First-principles data

rhombohedral MgY4ScOs2 [R-3m, #166], under 1.5 GPa pressure | GGA-PBE | density of states within about 0.2 eV of the Fermi energy: 0.823 states/eV per atom
orthorhombic WNbO4 [Cmmm, #65], under 10 GPa pressure | AM05+U | density of states within about 0.2 eV of the Fermi energy: 0.472 states/eV per atom
rhombohedral ordered Mg0.5Zn0.5Te [R-3m, #166] | GGA-PBEsol (remark: doubtful) | density of states within about 0.2 eV of the Fermi energy: 0.279 states/eV per atom
hexagonal Ru6Ge2Si [P-6, #174] | PW91 | density of states within about 0.2 eV of the Fermi energy: 0.835 states/eV per atom
orthorhombic Ti4CN3 [Cmmm, #65], biaxially strained by +0.5% in the (100) plane | GGA-PBE | density of states within about 0.2 eV of the Fermi energy: 0.377 states/eV per atom | ΔE vs. the undeformed cell: 0.834 meV/atom | half-trace of the in-plane stress tensor (compression negative): 2.849 GPa
rhombohedral SrHfP2 [R-3m, #166], under 1 GPa pressure | DFT-LDA | density of states within about 0.2 eV of the Fermi energy: 0.160 states/eV per atom | avg. Fermi velocity vF: 6.243 10⁵ m/s
monoclinic ordered SrGa1.5Al2.5 [P2, #3], -3.6% uniaxial deformation along [001], cell otherwise fixed | TPSS | density of states within about 0.2 eV of the Fermi energy: 0.218 states/eV per atom
hexagonal MgB2 | r²SCAN | density of states within about 0.2 eV of the Fermi energy: 0.218 states/eV per atom | avg. Fermi velocity vF: 8.768 10⁵ m/s | isotropically averaged Drude plasma energy: 7.157 eV | basal-plane Drude plasma energy ħω_p: 7.275 eV | Drude ħω_p (c-axis component): 6.914 eV | bulk resistivity × MFP, directional mean: 9.190 10⁻¹⁶ Ω m² [observed: plasma energy = 6.3 eV (roughly, along c, from the spectral weight below 1.7 eV, at room temperature, by ellipsometry and reflectivity, on a single crystal), plasma energy = 6.3 eV (in the basal plane, 295 K, ellipsometry and reflectivity)]
tetragonal NiPb3P4 [I-42m, #121], biaxially strained by -2% in the (100) plane | DFT-LDA | density of states within about 0.2 eV of the Fermi energy: 0.174 states/eV per atom | ΔE vs. the undeformed cell: 4.964 meV/atom | half-trace of the in-plane stress tensor (compression negative): -1.754 GPa
orthorhombic InTaSe4 [Cmmm, #65], in the BiTaSe4 lattice | GGA-PBEsol | density of states within about 0.2 eV of the Fermi energy: 0.253 states/eV per atom
Ge7C [P3m1] | GGA-PBEsol (remark: doubtful) | density of states within about 0.2 eV of the Fermi energy: 0.107 states/eV per atom
tetragonal Fe4Co3Pt [P4/mmm, #123] | revPBE | density of states within about 0.2 eV of the Fermi energy: 0.925 states/eV per atom | spin polarization near the Fermi level: -67.55 % | maximum local spin moment: 2.847 μB
hexagonal LaNiLi [P-62m, #189], uniaxially strained by -3.6% along [0001] | PBE+SOC | density of states within about 0.2 eV of the Fermi energy: 0.638 states/eV per atom
trigonal Ge2Ga2Se5 [P-3m1, #164] | r2SCAN+rVV10 | density of states within about 0.2 eV of the Fermi energy: 0.135 states/eV per atom
hexagonal WMoCo3Ru3 [P-6m2, #187], under 10 GPa pressure | LAK | density of states within about 0.2 eV of the Fermi energy: 0.589 states/eV per atom
hexagonal CaGa2 [P6/mmm, #191] | GGA-PBEsol | density of states within about 0.2 eV of the Fermi energy: 0.459 states/eV per atom | avg. Fermi velocity vF: 6.892 10⁵ m/s